Computed values

compound & symmetry & case & theory & result & observed \\
\hline
LaI2Cl & Cmcm & (023) surface & r2SCAN+rVV10 & surface energy 0.16 J/m2 & - \\
VTiSbO$_{6}$ & P$\bar{4}$2$_{1}$m & - & r2SCAN+U & density 5.37 g/cm³; energy above competing phases 10 meV/atom & - \\
GaMn$_{5}$N$_{2}$ & Cmmm & - & DFT (r2SCAN) & energy of formation -0.43 eV/atom & - \\
ScIrZn & Cmcm & (011) surface & DFT (r2SCAN) & surface energy 1.50 J/m2 & - \\
NaAg2Mg2Ga3S8 & P2 & (101) surface & DFT (r2SCAN) & surface energy 0.52 J/m2 & - \\
In$_{4}$Sb$_{2}$S$_{9}$ & P$\bar{3}$c1 & - & hybrid DFT (HSE06) & calculated band gap 1.46 eV & - \\
(0 0 1)-oriented V$_{3}$AlCa$_{8}$O$_{16}$ surface & P$\bar{1}$ & on: anion & r2SCAN+U & adsorption energy of H on an anion -0.79 eV & - \\
GaSc$_{6}$N$_{6}$ & P4/nmm & - & DFT (r2SCAN) & volume 12.3 Å³/atom & - \\
ilmenite-type lithium tantalate & R$\bar{3}$ & - & r2SCAN+rVV10 & volume 11.0 Å³/atom & LiTaO3 (R3c): volume = 10.56 Å³/atom (diffraction) \\
In$_{4}$Mg$_{4}$SiTe$_{12}$ & C2 & - & r2SCAN+rVV10 & net moment 0.00 μB/atom & - \\
(2 1 3)-oriented CdPt$_{2}$Ti surface & I4/mmm & - & DFT (r2SCAN) & work function 4.15 eV & - \\
(01$\bar{1}$5)-oriented Ti$_{2}$ScLiO$_{6}$ surface & R3 & - & DFT (r2SCAN) & surface energy 1.23 J/m2 & - \\
Ta$_{8}$CuK$_{7}$O$_{24}$ & P4mm & - & r2SCAN+U & shear modulus 109 GPa; Young's modulus 273 GPa & - \\
SnAl$_{3}$Ir$_{4}$Rb & P4/nmm & - & r2SCAN+rVV10 & calculated band gap 0.00 eV & - \\
(2 1 0)-oriented NiLiSb surface & F$\bar{4}$3m & non-spin-polarized & r2SCAN+rVV10 & surface energy 0.96 J/m2 & - \\
SrC2-II & C2/c & - & DFT (r2SCAN) & volume 19.3 Å³/atom & volume = 19.25 Å³/atom (diffraction) \\